First-principles data

Task: estimate the r²SCAN+rVV10 result for EuF6Si (space group R-3m, #166).
Answer: density 5.31 g/cm³, energy relative to competing phases -73 meV per atom and cohesive energy 5.37 eV/atom

Q: What does r²SCAN give for SrSnN2 (space group R-3m)?
A: The formation enthalpy is -0.4 eV/atom.

Q: What does HSE06 give for Lu2GeO5 (space group Cmc21)?
A: The volume per atom is 13 Å^3/atom.

Q: What does r²SCAN+U give for Cs2O13V5 (space group C2, #5)?
A: The volume per atom is 19 Å^3/atom.

Q: What does r²SCAN give for Li3TaO4 (space group Pmn21)?
A: The calculated band gap E_g is 6.0 eV.
Measurements on Li3TaO4 (alloy, Fm-3m) find a band gap of 4.65 eV.

Q: What does r²SCAN give for Al5K2O16Sb3 (space group P1, #1)?
A: The total magnetic moment per atom is 0.0 Bohr magnetons per atom.

Q: What does r²SCAN+rVV10 give for V3S4 (space group C2/m)?
A: The total magnetic moment per atom is 0.0 Bohr magnetons per atom.

Task: estimate the HSE06 result for alpha-Cr2O3.
Answer: total magnetic moment per atom 0.0 Bohr magnetons per atom

Task: estimate the a test of r²SCAN+U's magnetic order (no splitting calculated) result for F3Ti (space group C2/c, #15).
Answer: average altermagnetic spin splitting (HSE06) 0.000 eV

Task: estimate the r²SCAN+U result for Ba8Mn13Pd3O40 (space group P2/m).
Answer: volume per atom 12 Å^3/atom

Q: What does PBE give for Hf3MnN3 (space group P4/mmm, #123) (compare: mixture)?
A: The V_atom (PBE) is 11.91 Å^3/atom, the formation energy ΔE_f at the Perdew–Burke–Ernzerhof level is -1.435 eV/atom and the largest atom-resolved magnetic moment from GGA-PBE is 0.62 μB.

Q: What does r²SCAN give for Co2NiSi (space group F-43m, #216)?
A: The largest atom-resolved magnetic moment is 1.67 μB, the net magnetization is 0.97 T and the magnitude of the spin polarization at the Fermi level is 26 %.

Q: What does HSE06 give for AsMg3P (space group P3m1, #156)?
A: The calculated band gap E_g is 1.7 eV.

Task: estimate the r²SCAN result for CuRbSe2 (space group P4/mbm, #127).
Answer: volume per atom 28 Å^3/atom

Q: What does PBE give for Ca3YMg4 (space group Im-3m) (no spin)?
A: The bulk modulus B is 30 GPa.

Q: What does a learned potential, harmonic, on a structure that the potential relaxed and DFT didn't give for Nd(OH)3·H2O (space group Pnma, #62)?
A: The wavenumber of the lowest-lying q = 0 optical phonon computed with an ML potential (negative for an unstable mode) is -100 cm-1, the maximum phonon frequency at Γ from a machine-learned interatomic potential (no NAC) is 3839 cm-1, the lowest cell-doubling zone-boundary phonon frequency (MLIP, imaginary modes shown as negative) is -99 cm-1, the most negative phonon frequency (MLIP, 0 if no imaginary modes) is -100 cm-1 and the highest phonon wavenumber calculated with a machine-learning force field is 3839 cm-1.

Task: estimate the HSE06 result for BLiO2 (space group Pna2_1, #33).
Answer: calculated minimum vertical gap between the valence and conduction bands 10.43 eV and density 2.89 g/cm³
Measurements on BLiO2 (P21/c) find an optical gap of 7.56 eV (vacuum-UV transmission cutoff) and a density of 2.18 g/cm³.

Task: estimate the r²SCAN+rVV10 result for NaMn2AlO6 (space group C2/m).
Answer: formation enthalpy -2.4 eV/atom

Q: What does r²SCAN+rVV10 give for ClHoO (space group P4/nmm, #129)?
A: The volume per atom is 16 Å^3/atom.
Measurements on ClHoO (P4/nmm) find a volume of 16.68 Å³/atom (diffraction).

Task: estimate the r²SCAN result for LaNaP2Rb2 (space group Ibam, #72).
Answer: total magnetic moment per atom 0.0 Bohr magnetons per atom

Q: What does r²SCAN give for Ag3Cs4P4Tc (space group P-43m, #215)?
A: The formation enthalpy is -0.2 eV/atom.

Q: What does r²SCAN give for Ti4TcB2As (space group I4/mcm)?
A: The density is 6.18 g/cm³, the energy relative to competing phases is -16 meV per atom, the cohesive energy is 5.97 eV/atom and the density of states at the Fermi energy is 0.37 per eV per atom.

Task: estimate the r²SCAN+rVV10 result for BaO5Rb4Tl4 (space group I4/m, #87).
Answer: volume per atom 25 Å^3/atom

Q: What does HSE06 give for F5RbTl4 (space group I4/m, #87)?
A: The calculated minimum vertical gap between the valence and conduction bands is 3.69 eV.